Calculated properties

## monoclinic Mg₄HfTiO₈ (C2/m, monoclinic), neutral Ti-on-Mg antisite (4-fold site), 28-atom supercell, elemental reference states
DFT (r2SCAN) results
remark: doubtful
E_f: 0.7 eV

## ordered GaSe₀.₅S₀.₅, As atom occupying a Se lattice site in a sheet, 1 in every 8 substituted
hybrid DFT (HSE06) results
valence band maximum below the vacuum level: 6.3 eV

## aluminum (Al)
DFT (LDA) results
N(E) within ~0.4 eV of EF: 0.425 states/eV per atom
ħω_p (directional average): 12.67 eV
orientation-averaged ρλ product: 4.900 10⁻¹⁶ Ω m²
expt.: plasma energy 12.5 eV (Drude fit to optical data), product of resistivity and mean free path 7.6 10⁻¹⁶ Ω m² (single crystal, by Fuchs' model, residual resistivity against thickness)

## triclinic Cd₆ZnS₇ (P1, triclinic), neutral S self-interstitial, supercell size: 28 atoms
DFT-PBEsol results
largest displacement of a host atom: 1.119 Å